Simulation summary

* ordered PbSe0.5Te0.5 (space group #123), at 1.5 GPa: DFT (PBEsol) G_H 29.43 GPa, VRH Young's modulus 74.94 GPa, elastic constant C11 93.70 GPa, elastic constant C12 63.21 GPa, elastic constant C13 8.34 GPa, elastic constant C33 148.5 GPa
* SrTl2 (space group #194): MACE-MPA-0 (machine-learned potential) formation enthalpy -0.34 eV atom⁻¹
* Al5BN6 (space group #146), -0.5% biaxial strain in the (0001) plane: DFT (PBEsol) volume 9.5 Å^3/atom
* YNbO4 (space group Cmmm): PW91 harmonic average of the effective mass of holes over crystal directions 2.259 m_e
* Fe4Co3Ni (space group #65), +1.5% uniaxial strain along [010]: DFT (PBE) theoretical energy band gap 0.00 eV
* V3Sb2Se3 (space group #189), +1.2% uniaxial strain along [0001]: DFT (PBEsol) volume 19.6 Å^3/atom
* In3GaSb4 (space group P-43m): PET-OMat-S (machine-learned potential) bulk modulus B_0 37 GPa
* high quartz (silicon dioxide), +2% uniaxial strain along [0001]: HSE06@PBE theoretical lowest direct bandgap 7.624 eV; vs experiment: unstrained SiO2 (P42/mnm): optical gap = 8.75 eV (single crystal, 290 K, optical absorption threshold)
* ordered Sn0.125Si0.875C (space group #160): DFT (PBE) volume 11.2 Å^3/atom
* KNaFeF4 (space group #38): DFT (PBEsol) volume 14.8 Å^3/atom
* rock-salt GaN (space group Fm-3m), -0.8% uniaxial strain along [111]: PET-MAD-S 1.6+D3(BJ) (machine-learned potential) volume 9.2 Å^3/atom; vs experiment: unstrained GaN (P63mc): volume = 11.52 Å³/atom (diffraction)
* VS2 (vanadium(IV) sulfide), atomically thin sheet, +1% biaxial strain in its plane: HSE06 hybrid DFT max. atomic spin moment m_s 1.067 μ_B
* Ni5AuZn6 (space group #47), +1% uniaxial strain along [100]: DFT (PBEsol) unit-cell parameter a 3.417 angstrom, unit-cell edge length b 5.331 angstrom, c-axis lattice parameter 8.001 angstrom, ρ_calc 10.06 g/cc, average nearest-neighbor distance 2.515 angstrom, minimum distance from Zn to its nearest neighbors 2.485 angstrom
* InGa2N3 (space group #8), +2% biaxial strain in the (100) plane: GFN1-xTB (tight binding) strain energy per atom 5.095 meV atom⁻¹, direction-averaged in-plane stress σ_ip (positive for tension) 2.816 GPa
* HfC (hafnium monocarbide) (space group #186): PET-OMat-S (machine-learned potential) (remark: doubtful: it relaxed to a cell whose proportions differ from the given one's by over 8%) formation enthalpy -0.45 eV atom⁻¹; vs experiment: HfC (NaCl type, Fm-3m): formation enthalpy = -1.13 eV/atom
* WTe2 (tungsten telluride), atomically thin sheet: SCAN electron affinity (EA) 3.60 eV
* BiSbTe3, atomically thin sheet, +0.5% biaxial strain in its plane: DFT-LDA strain energy per atom 0.335 meV atom⁻¹, average in-plane stress (tensile positive) 0.386 N/m
* ordered CdSe0.5Te0.5 (space group #115), +3% biaxial strain in the (001) plane: DFT (PBEsol) relative change in the (001) interplanar spacing -4.404 %
* Zn6SeTe5 (space group #156): MACE-MPA-0 (machine-learned potential) bulk modulus B_0 47 GPa
* CaCuO2 (space group #123): DFT (PBE) volume 12.3 Å^3/atom
* LaYO3 (lanthanum yttriate) (space group #164): MACE-MPA-0+D3(BJ) (machine-learned potential) volume 14.9 Å^3/atom
* RuCoNiSi6 (space group #156), +0.75% shear strain between [11-20] and [0001]: optB88-vdW theoretical energy band gap 0.00 eV
* 3R-NbSe2 (space group R3m), -4.5% biaxial strain in the (0001) plane, other dimensions held: optB88-vdW mean density of states in a window of roughly ±0.2 eV centred on E_F 0.878 states/eV per atom, mean carrier speed at the Fermi energy 2.530 10⁵ m/s, strain energy per atom 56.25 meV atom⁻¹, direction-averaged in-plane stress σ_ip (positive for tension) -9.551 GPa
* AuBe (space group #198): PET-OMat-S (machine-learned potential) bulk modulus B_0 144 GPa